Calculated properties

trigonal NiCl2 (P-3m1) | HSE06+D3 | calculated smallest direct gap 4.36 eV | crystallographic density Dx 3.67 g cm⁻³ | energy above the convex hull of competing phases -440 meV per atom [expt.: NiCl2 (R-3m): band gap 4.7 eV (single crystal, 100 K, photoconductivity), density 3.544 g/cm³]